Computed values

Calculations on PtCr2WC (P4/mmm, No. 123) (on the lattice of WCr2PtN) with TM yield a computed band gap of 0.00 eV. With rSCAN, we obtain for NiGe2 (Cmce) a computed band gap of 0.00 eV. With hybrid DFT (HSE06), we obtain for Sn2FeBa3O9 (P-3m1, No. 164) (-1.6% uniaxial strain along [11-20]) a computed band gap of 0.00 eV. Calculations on Zr3Hf2N4 (P-3m1, No. 164) (at 12 GPa) with DFT-LDA yield a computed band gap of 0.00 eV. Calculations on PbSrTe2 (P4/mmm, No. 123) (on the lattice of CaPbTe2) with hybrid DFT (HSE06) yield a computed band gap of 1.40 eV. With hybrid DFT (HSE06), we obtain for PdRhMo6 (Pm-3, No. 200) a computed band gap of 0.00 eV. Calculations on Ru5Nb3Ti2 (P4/mmm, No. 123) (+4.5% shear strain between [001] and [110]) with TM yield a computed band gap of 0.00 eV. Calculations on BiSnAg (Fddd, No. 70) with DFT (PBEsol) yield a computed band gap of 0.00 eV. With WC, we obtain for RbAsH4 (C2) a computed band gap of 1.65 eV. Calculations on C2F4 (perfluoroethylene) (P21/c, No. 14) with DD-PBE0 yield a computed band gap of 9.75 eV. Calculations on ZrCaP2O8 (C2/m, No. 12) with hybrid DFT (HSE06) yield a computed band gap of 5.65 eV. Calculations on stannite copper cadmium tin sulphide (I-42m, No. 121) (-1% uniaxial strain along [100]) with r²SCANh yield a computed band gap of 1.04 eV. Experimentally, unstrained Cu2CdSnS4 (tetragonal, I-42m) has a band gap of 1.4 eV. With MN12-SX, we obtain for HfSe3 (hafnium triselenide) (Cmcm, No. 63) a computed band gap of 1.10 eV. In the lab, HfSe3 (P21/m) shows a band gap of 1.02 eV. Calculations on BiSbSe3 (C2/m) with mBEEF yield a computed band gap of 0.81 eV. With TASK, we obtain for Sn2LaTaO6 (R-3) a computed band gap of 3.72 eV. With r²SCAN-L, we obtain for K2LiYb3S6 (C2/m) (remark: 4f levels left out) a computed band gap of 2.69 eV. With HISS, we obtain for Ir2Pt2Ni3Al7 (P4/mmm) a computed band gap of 0.00 eV. Calculations on Ga2Os (Fddd, No. 70) with hybrid DFT (HSE06) yield a computed band gap of 1.31 eV. Calculations on VMoCr2N4 (P-6m2, No. 187) (-0.75% biaxial strain in the (0001) plane) with hybrid DFT (HSE06) yield a computed band gap of 0.00 eV. Calculations on Ga3Co3Fe3Ti2Hf (Imm2, No. 44) with hybrid DFT (HSE06) yield a computed band gap of 1.00 eV. Calculations on BiInNa2I6 (R3, No. 146) (+1% biaxial strain in the (0001) plane, other dimensions held) with PBEsol+D3(BJ) yield a computed band gap of 1.73 eV. With hybrid DFT (HSE06), we obtain for chalcopyrite CdSnP2 (I-42d) (-2% biaxial strain in the (100) plane) a computed band gap of 1.25 eV. Experimentally, unstrained CdSnP2 (chalcopyrite, I-42d) has a band gap of 1.17 eV. Calculations on ScZn2PN4 (I-4, No. 82) (on the lattice of Zn2GaPN4) with optB88-vdW yield a computed band gap of 2.25 eV. Calculations on C10H8Br2F2N2Pd (P-1, No. 2) with hybrid DFT (HSE06) yield a computed band gap of 3.78 eV. With HSE12, we obtain for wurtz-stannite CdCu2SiS4 (at 5 GPa) a computed band gap of 2.98 eV. Experiment gives CdCu2SiS4 (orthorhombic, Pmn21) at ambient pressure a band gap of 2.45 eV. With DD-RSH-CAM, we obtain for orthorhombic zinc silicon nitride (Pna21, No. 33) (+1.8% shear strain between [100] and [010]) a computed band gap of 5.51 eV. With QSGW, we obtain for ilmenite-type LiNbO3 (R-3) (+0.75% uniaxial strain along [1-100]) a computed band gap of 6.96 eV. In experiments on unstrained LiNbO3 (R3c), the optical gap is 3.85 eV (single crystal, congruent composition, absorption edge at 322 nm). Calculations on Hf3Ge2 (P4/mbm) with DFT (PBEsol) yield a computed band gap of 0.00 eV. When it is measured, the band gap is 0 eV (metallic, no gap). With hybrid DFT (HSE06), we obtain for PbSbAsO6 (P312, No. 149) (on the lattice of BaSbAsO6) a computed band gap of 3.78 eV. Calculations on W2Ca6N6O (R-3, No. 148) (at 3 GPa) with DD-r²SCANH yield a computed band gap of 2.43 eV. Calculations on PdSrBr6 (R-3, No. 148) (+1% uniaxial strain along [1-100]) with DFT-LDA yield a computed band gap of 0.62 eV. With DFT (PBEsol), we obtain for Ag2S (disilver sulfide) (C2/m, No. 12) (on the lattice of In2S) a computed band gap of 0.00 eV. Experiment gives unstrained Ag2S (P21/c) a band gap of 1.06 eV.